Computed values

crystal, space group, case, experimental value, theory, result
Be2PdS3, P4_2/mmc, temperature: 300, -, DFT-r2SCAN, "highest principal lattice thermal conductivity (LTC) at 300 K from an r2SCAN phonon BTE calculation 63.89 W m-1 K-1; lowest directional κL at 300 K (r2SCAN) 16.79 W m-1 K-1; lattice thermal conductivity anisotropy κ_max/κ_min at 300 K (r2SCAN) 3.8; κL (avg., isotopically pure, 300 K, r2SCAN-BTE) 52.46 W m-1 K-1; mean phonon Γ/ω (r2SCAN, 300 K) 0.4 %; fraction of the phonon thermal conductivity carried by interband tunneling at 300 K (r2SCAN BTE) 0.0 %"
LaAcAl2O6, P4/mmm, "temperature: 300, grain: 20", -, DFT-r2SCAN, "highest principal lattice thermal conductivity (LTC) at 300 K from an r2SCAN phonon BTE calculation 12.70 W m-1 K-1; κL (avg., isotopically pure, 300 K, r2SCAN-BTE) 11.91 W m-1 K-1; relative weight of four-phonon processes in the scattering of heat-conducting phonons at 300 K (r2SCAN Boltzmann transport) 8 %; κ-weighted median phonon MFP (r2SCAN, BTE, 300 K) 5.7 nm"
RbScO2, P6_3/mmc, temperature: 300, -, DFT-r2SCAN, "highest principal lattice thermal conductivity (LTC) at 300 K from an r2SCAN phonon BTE calculation 9.93 W m-1 K-1; κL (avg., isotopically pure, 300 K, r2SCAN-BTE) 9.09 W m-1 K-1; relative weight of four-phonon processes in the scattering of heat-conducting phonons at 300 K (r2SCAN Boltzmann transport) 9 %; κ-weighted median phonon MFP (r2SCAN, BTE, 300 K) 17.4 nm"
yttrium orthovanadate, I4_1/amd, temperature: 300, "thermal conductivity 8.9 W/(m K) (in the basal plane, 295 K, quasi-one-dimensional flash method)", DFT-r2SCAN, "highest principal lattice thermal conductivity (LTC) at 300 K from an r2SCAN phonon BTE calculation 11.45 W m-1 K-1; κL (avg., isotopically pure, 300 K, r2SCAN-BTE) 9.21 W m-1 K-1; relative weight of four-phonon processes in the scattering of heat-conducting phonons at 300 K (r2SCAN Boltzmann transport) 8 %; κ-weighted median phonon MFP (r2SCAN, BTE, 300 K) 23.5 nm; κL along a at 300 K (BTE, r2SCAN) 8.08 W m-1 K-1; b-axis κl at T = 300 K obtained by solving the BTE with the r²SCAN functional 8.08 W m-1 K-1"
LiLuZnN2, P3m1, temperature: 300, -, DFT-r2SCAN, "highest principal lattice thermal conductivity (LTC) at 300 K from an r2SCAN phonon BTE calculation 10.53 W m-1 K-1; κL (avg., isotopically pure, 300 K, r2SCAN-BTE) 9.85 W m-1 K-1; relative weight of four-phonon processes in the scattering of heat-conducting phonons at 300 K (r2SCAN Boltzmann transport) 6 %; κ-weighted median phonon MFP (r2SCAN, BTE, 300 K) 54.7 nm"
double perovskite Ba2ScTaO6, Fm-3m, temperature: 300, -, DFT-r2SCAN, "highest principal lattice thermal conductivity (LTC) at 300 K from an r2SCAN phonon BTE calculation 7.53 W m-1 K-1; κL (avg., isotopically pure, 300 K, r2SCAN-BTE) 7.56 W m-1 K-1; relative weight of four-phonon processes in the scattering of heat-conducting phonons at 300 K (r2SCAN Boltzmann transport) 8 %; κ-weighted median phonon MFP (r2SCAN, BTE, 300 K) 23.0 nm"
KTeS, I-42d, temperature: 300, -, r2SCAN+rVV10, "highest principal lattice thermal conductivity (LTC) at 300 K from an r2SCAN phonon BTE calculation 0.46 W m-1 K-1; κL (avg., isotopically pure, 300 K, r2SCAN-BTE) 0.44 W m-1 K-1; relative weight of four-phonon processes in the scattering of heat-conducting phonons at 300 K (r2SCAN Boltzmann transport) 16 %; κ-weighted median phonon MFP (r2SCAN, BTE, 300 K) 12.1 nm"
FePSe, P2_1/c, temperature: 300, -, DFT-r2SCAN, "highest principal lattice thermal conductivity (LTC) at 300 K from an r2SCAN phonon BTE calculation 32.39 W m-1 K-1; lowest directional κL at 300 K (r2SCAN) 24.92 W m-1 K-1; lattice thermal conductivity anisotropy κ_max/κ_min at 300 K (r2SCAN) 1.3; κL (avg., isotopically pure, 300 K, r2SCAN-BTE) 32.74 W m-1 K-1; mean phonon Γ/ω (r2SCAN, 300 K) 0.2 %; relative weight of four-phonon processes in the scattering of heat-conducting phonons at 300 K (r2SCAN Boltzmann transport) 2 %"
platinum dioxide, Fd-3m, "temperature: 300, grain: 20", -, DFT-r2SCAN, "highest principal lattice thermal conductivity (LTC) at 300 K from an r2SCAN phonon BTE calculation 95.15 W m-1 K-1; κL (avg., isotopically pure, 300 K, r2SCAN-BTE) 99.22 W m-1 K-1; relative weight of four-phonon processes in the scattering of heat-conducting phonons at 300 K (r2SCAN Boltzmann transport) 5 %; κ-weighted median phonon MFP (r2SCAN, BTE, 300 K) 264.1 nm"
CuGaGe2P4, I-4, temperature: 300, -, DFT-r2SCAN, "highest principal lattice thermal conductivity (LTC) at 300 K from an r2SCAN phonon BTE calculation 51.24 W m-1 K-1; minimum over directions of the lattice thermal conductivity κl at 300 K from r2SCAN Boltzmann transport 48.59 W m-1 K-1; r2SCAN Boltzmann-transport lattice thermal conductivity anisotropy (highest/lowest direction) at 300 K 1.05; κL (avg., isotopically pure, 300 K, r2SCAN-BTE) 54.53 W m-1 K-1; average phonon broadening relative to mode frequency at 300 K from the BTE with the r2SCAN functional 0.6 %; fraction of the phonon thermal conductivity carried by interband tunneling at 300 K (r2SCAN BTE) 0.0 %"
LuSF, P4/nmm, temperature: 300, -, DFT-r2SCAN, "highest principal lattice thermal conductivity (LTC) at 300 K from an r2SCAN phonon BTE calculation 5.08 W m-1 K-1; minimum over directions of the lattice thermal conductivity κl at 300 K from r2SCAN Boltzmann transport 3.71 W m-1 K-1; r2SCAN Boltzmann-transport lattice thermal conductivity anisotropy (highest/lowest direction) at 300 K 1.37; κL (avg., isotopically pure, 300 K, r2SCAN-BTE) 4.63 W m-1 K-1; mean phonon Γ/ω (r2SCAN, 300 K) 2.8 %; fraction of the phonon thermal conductivity carried by interband tunneling at 300 K (r2SCAN BTE) 5 %"
LiReN2, R3m, temperature: 300, -, DFT-r2SCAN, "highest principal lattice thermal conductivity (LTC) at 300 K from an r2SCAN phonon BTE calculation 85.68 W m-1 K-1; lowest directional κL at 300 K (r2SCAN) 14.38 W m-1 K-1; lattice thermal conductivity anisotropy κ_max/κ_min at 300 K (r2SCAN) 6.0; κL (avg., isotopically pure, 300 K, r2SCAN-BTE) 63.70 W m-1 K-1; mean phonon Γ/ω (r2SCAN, 300 K) 1.1 %; fraction of the phonon thermal conductivity carried by interband tunneling at 300 K (r2SCAN BTE) 0.0 %"